First-principles data

Formula & Symmetry & Case & measured & Method & Remark & Result \\
\hline
CdSbO2F & P21/m & +0.5% biaxial strain in the (100) plane & - & DFT-LDA & - & volume per atom 15.0 Å^3/atom \\
cubic ScZn$_2$ & Fd-3m & - & - & GGA-PBEsol & - & Hill-averaged Poisson ratio 0.265; polycrystalline longitudinal sound velocity 5.194 km/s; polycrystalline shear wave velocity 2.937 km/s; Debye temperature derived from elastic moduli 384.2 K \\
rhombohedral HgCd$_4$SeTe$_4$ & R3m & - & - & r²SCAN & - & calculated density 6.060 g/cm^3; mean nearest-neighbour distance 2.783 angstrom; cell length a 4.583 angstrom; unit-cell edge length c 56.02 angstrom; average nearest-neighbor distance at the 4-coordinate Hg site 2.829 angstrom \\
monoclinic IrPdIn & C2/m & - & - & r²SCAN & - & total EPC strength λ 0.384; mean free path of electrons at 300 K 4.809 nm \\
ordered ZrS$_{0.5}$Se$_{0.5}$Te & P3m1 & - & - & HSE06+D3(BJ) & - & elastic stiffness coefficient c$_{33}$ 61.81 GPa; elastic stiffness coefficient c$_{44}$ 20.91 GPa; Hill-averaged Poisson ratio 0.202 \\
rhombohedral SnPb$_4$Se$_2$Te$_3$ & R3m & - & - & HISS & - & calculated minimum direct band gap 0.770 eV \\
cubic HfPdCuIn & F-43m & +3% biaxial strain in the (110) plane & - & r2SCAN+D3(BJ)-ATM+SOC & - & volume per atom 17.2 Å^3/atom \\
Ta$_2$GaC MAX phase & P6$_3$/mmc & -2.4% biaxial strain in the (0001) plane & - & HISS+SOC & - & density of states within about 0.2 eV of the Fermi energy 0.297 states/eV per atom; E(ε) − E(0) 19.84 meV/atom; average in-plane normal stress (+ tensile, − compressive) -9.922 GPa \\
rhombohedral Ca$_3$SiO$_5$ & - & -2.4% biaxial strain in the (10-10) plane & - & rigid-ion Morse (force field) & - & E(ε) − E(0) 9.128 meV/atom; average in-plane normal stress (+ tensile, − compressive) -4.496 GPa \\
HfZr2GeC4 & P3m1 & - & - & r²SCAN & - & volume per atom 15.3 Å^3/atom \\
hexagonal W$_3$Te$_4$ & P6$_3$/m & +3% uniaxial strain along [1-100] & - & MS2 & - & density of states within about 0.4 eV of the Fermi energy 0.552 states/eV per atom; E(ε) − E(0) 5.698 meV/atom; stress along the uniaxial loading direction (positive for tension) 2.511 GPa \\
Ca2HgNSb & P4/mmm & - & - & vdW-DF3-opt2 & - & E$_{form}$ -0.71 eV atom⁻¹ \\
rhombohedral Ca$_2$PdAl$_3$ & R-3m & - & - & GGA-PBEsol & - & electrical resistivity at 300 K 14.7 micro-ohm cm \\
TiMo4 & R-3m & on the lattice of CrMo4 & - & r²SCAN & - & lowest q = 0 optical phonon frequency ν$_{opt}$ (minus sign if imaginary) 219.6 cm⁻¹ \\
CdHg3Zn2Se6 & P3m1 & - & - & GGA-PBEsol & doubtful & κ$_L$,c(300 K) 0.663 W/m·K \\
trigonal W$_2$S$_3$Te & P3m1 & +2% uniaxial strain along [11-20], other dimensions held & - & vdW-DF2 & - & calculated band-gap energy 0.00 eV \\
chalcopyrite CuBSe$_2$ & I-42d & -1.5% uniaxial strain along [001] & - & r²SCAN & - & average lateral strain 0.528 % \\
rhombohedral YInS$_2$ & R-3m & - & - & optB88-vdW & - & average electron effective mass 1.27 m_0 \\
trigonal CuPdAu$_7$ & P312 & - & - & GGA-PBEsol & - & density of states within about 0.4 eV of the Fermi energy 0.318 states/eV per atom; modulus of rigidity (Hill average) 29.37 GPa; Young's modulus (Voigt–Reuss–Hill average) 83.46 GPa; ω$_{max}$(Γ) of the simulation cell 178.1 cm⁻¹; energy of mixing ΔE$_{mix}$ (reference states: Pd$_2$Au$_7$ and Cu$_2$Au$_7$, both in space group P-31m) -4.912 meV/atom; Hill-averaged Poisson ratio 0.421 \\
rhombohedral YAl$_2$CNO & R-3m & on the lattice of ScAl2CNO & - & GW (G0W0@r2SCAN) & - & calculated band-gap energy 0.82 eV \\
Ni5As & Cmmm & - & - & MACE-MPA-0 (machine-learned potential) & - & modulus of rigidity (Hill average) 65.80 GPa; Young's modulus (Voigt–Reuss–Hill average) 177.8 GPa; Hill-averaged Poisson ratio 0.351; polycrystalline longitudinal sound velocity 5.632 km/s; polycrystalline shear wave velocity 2.700 km/s; Debye temperature derived from elastic moduli 402.8 K \\
AgCuSb & F-43m & -3% biaxial strain in the (001) plane & - & HSE & without LO-TO splitting & highest-frequency Γ mode without LO–TO splitting 184 cm⁻¹ \\
rhombohedral Nb$_2$W$_5$ & R-3m & +1% biaxial strain in the (0001) plane & - & PET-MAD-S 1.6 (machine-learned potential) & without LO-TO splitting & highest-frequency Γ mode without LO–TO splitting 206 cm⁻¹ \\
orthorhombic Zr$_5$In$_3$ & Cmmm & on the lattice of Ti5In3 & - & GGA-PBEsol & - & density of states within about 0.2 eV of the Fermi energy 0.737 states/eV per atom \\
tetragonal Sc$_2$Au$_4$Cu$_2$B & I4/mmm & - & - & r²SCAN & - & calculated density 11.71 g/cm^3; mean nearest-neighbour distance 2.321 angstrom; cell length a 6.378 angstrom; unit-cell edge length c 7.082 angstrom; average first-shell bond length around the Au site 2.190 angstrom \\
ScSF & Pnma & - & - & PET-OMat-S+D3(BJ) (machine-learned potential) & - & volume per atom 16.0 Å^3/atom \\
NbSbP2O10 & P4mm & -0.8% biaxial strain in the (001) plane & - & r²SCAN & - & strain perpendicular to the (001) plane 0.414 % \\
BaCaMg2Au4Sn2 & C222 & - & - & PBEsol+D3(BJ) & - & density of states within about 0.4 eV of the Fermi energy 0.501 states/eV per atom \\
L12 Pt3Sn & Pm-3m & - & volume = 16.00 Å³/atom (diffraction) & PET-OMAD-S (machine-learned potential) & - & volume per atom 16.0 Å^3/atom \\
rhombohedral Rb$_2$AuF & R-3m & - & - & DFT-LDA & - & hole eff. mass (directional harmonic avg.) 1.619 m_0 \\
tetragonal KHBr$_2$ & I4/mcm & - & - & r2SCAN+D3(BJ) & without LO-TO splitting & highest-frequency Γ mode without LO–TO splitting 883 cm⁻¹ \\
CaTl2I4 & C2/m & at 3 GPa & - & MACE-MPA-0 (machine-learned potential) & - & volume per atom 36.5 Å^3/atom \\